1. wurtzite AlN in P63mc, ε_biax = -1.5% in the (0001) plane, all other strains zero: MACE-MPA-0 (machine-learned potential) lowest zone-center optical phonon frequency (negative if imaginary) 221.4 cm⁻¹
2. cubic RbPbBr3 in Pm-3m: GW (G₀W₀@PBE) computed electronic band gap 2.65 eV
3. Ga3As2Sb in I-4m2, same cell size and shape as In3As2Sb: r²SCAN mean NN distance 2.693 Å, avg. NN distance at the Ga site (4 neighbors) 2.713 Å
4. MnS (manganese sulfide) in P63/mmc: PBE (remark: not the ground state) cell volume per atom 13.1 A^3/atom [experimental value: MnS (F-43m): volume 21.95 Å³/atom (diffraction)]